Computed values

BGaN₂ (P6̄m2, No. 187) by LDA -> E_form -0.12 eV atom⁻¹
Ga₃W₂ (P4/m, No. 83) by PW91 (remark: doubtful: it includes the strain energy of another functional's geometry) -> E_form 0.32 eV atom⁻¹
tetragonal Si₃Ta₅, started as Fmmm by PBE -> DOS near EF (about ±0.4 eV) 0.351 states/eV per atom
3R-MoSe₂ by rVV10 -> frequency of the lowest Γ-point optical mode (negative values denote imaginary frequencies) 157.8 cm⁻¹
Co₃Mo₂Ni₃ (Pmmm, No. 47), on the lattice of Fe2Co3Ni3 by optB86b-vdW -> calculated electronic band gap 0.00 eV
CdHgSSe (P3m1) by r²SCAN+D3(BJ) -> calculated electronic band gap 0.17 eV
MgZn3Se4 (P3m1) by PBEsol -> second-order elastic constant C13 37.02 GPa, second-order elastic constant C33 108.7 GPa, second-order elastic constant C44 18.37 GPa, VRH Poisson's ratio 0.328, polycrystalline longitudinal elastic wave velocity vl 4.347 km/s, isotropic aggregate VS 2.202 km/s
Fe₃MnNi₁₂ (P4/mmm, No. 123) by SevenNet-0 (machine-learned potential) -> incompressibility 176 GPa
CNTiV (R3m, No. 160) by LDA -> atomic volume 8.9 Å^3/atom
MoSe₈TaTi₂ (Pmm2, No. 25), +1.2% biaxial strain in the (010) plane by rev-vdW-DF2 -> atomic volume 21.9 Å^3/atom
Fe7Co6Ni (P2/m), +1% biaxial strain in the (001) plane by WC -> DOS near EF (about ±0.4 eV) 0.838 states/eV per atom, spin polarization ratio near the Fermi energy -62.53 %, maximum atom-resolved spin moment 2.816 μ_B
C₂CdO₆Zn (R3̄, No. 148) by PET-OMAD-S+D3(BJ) (machine-learned potential) -> atomic volume 10.2 Å^3/atom
CuNaS (P4/nmm, No. 129) by PET-OMat-S (machine-learned potential) (remark: without LO-TO splitting) -> maximum zone-center phonon frequency (no LO-TO splitting) 261 cm⁻¹
Hg₃PbSeTe₃ (P4/mmm, No. 123) by SCAN -> calculated electronic band gap 0.00 eV
Al3As2Sb (I-4m2), +2% biaxial strain in the (001) plane, other dimensions held by r2SCAN -> E_strained − E_unstrained 9.221 meV/atom, mean in-plane stress (negative in compression) 2.837 GPa
ordered CdSe₀.₅Te₀.₅ (P3m1, No. 156) by Stillinger-Weber (force field) -> atomic volume 30.7 Å^3/atom
WTe2, sheet, +1% uniaxial strain in its plane, at right angles to a shortest lattice vector by MS2 -> calculated electronic band gap 0.00 eV
T′-CuO₄Pr₂, at 7.5 GPa by PET-OMat-S (machine-learned potential) -> atomic volume 13.5 Å^3/atom [measured: CuO4Pr2 (I4/mmm) at ambient pressure: volume = 13.69 Å³/atom (diffraction)]
HfIn₂O₄Pb (P3̄m1, No. 164) by PBEsol -> DOS near EF (about ±0.2 eV) 0.268 states/eV per atom
Mo₅Ta₃ (Pmmm, No. 47) by EAM (force field) -> frequency of the lowest Γ-point optical mode (negative values denote imaginary frequencies) 86.10 cm⁻¹
Ga₅InN₆ (Cm, No. 8), on the lattice of InAl5N6 by r2SCAN -> calculated lowest direct bandgap 2.068 eV
Al₂B₃GaSb₆ (P3m1, No. 156) by MACE-MPA-0 (machine-learned potential) -> Voigt–Reuss–Hill shear modulus 26.96 GPa, Hill Young's modulus EH 71.24 GPa, second-order elastic constant C11 90.80 GPa, second-order elastic constant C12 41.53 GPa, second-order elastic constant C13 52.07 GPa, second-order elastic constant C33 145.4 GPa
AlAsIn₂Sb₂ (P3m1, No. 156) by LDA -> atomic volume 29.6 Å^3/atom
L12 MnPd3 (Pm-3m) by PBEsol -> Debye temperature from elastic wave velocities 343.6 K
InNbO₆Sr₂ (Fm3̄m, No. 225) by r2SCAN (remark: doubtful: it includes the strain energy of another functional's geometry) -> E_form -2.90 eV atom⁻¹
Cd₂O₇Sb₂ (C2/m, No. 12) by r2SCAN -> hole effective mass (harmonic mean over directions) 2.132 m₀
C₂CrMo (P4/mmm, No. 123) by MACE-MPA-0 (machine-learned potential) -> second-order elastic constant C44 88.79 GPa, VRH Poisson's ratio 0.340, polycrystalline longitudinal elastic wave velocity vl 7.954 km/s, isotropic aggregate VS 3.915 km/s, Debye temperature from elastic wave velocities 619.4 K
polar orthorhombic HfO₂ (Pca2₁, No. 29) by PBE -> calculated lowest direct bandgap 4.583 eV [measured: HfO2 (phase not stated): smallest direct gap = 5.9 eV]
AgInO2 (P4mm) by SevenNet-0 (machine-learned potential) (remark: doubtful: it includes the strain energy of another functional's geometry) -> E_form -0.57 eV atom⁻¹
FeCdIn8 (C222) by SevenNet-l3i5 (machine-learned potential) (remark: doubtful: it relaxed to a cell whose proportions differ from the given one's by over 8%) -> frequency of the lowest Γ-point optical mode (negative values denote imaginary frequencies) 15.63 cm⁻¹
AlCo₂V (Fm3̄m, No. 225) by WC -> DOS near EF (about ±0.2 eV) 0.533 states/eV per atom, average Fermi velocity 2.370 10⁵ m/s, spin polarization ratio near the Fermi energy 82.23 %, maximum atom-resolved spin moment 0.876 μ_B [measured: ordered moment = 0.92 μB (for Co)]
As₂BaPdZn (C2/m, No. 12) by PET-OMAD-S (machine-learned potential) -> E_form -0.69 eV atom⁻¹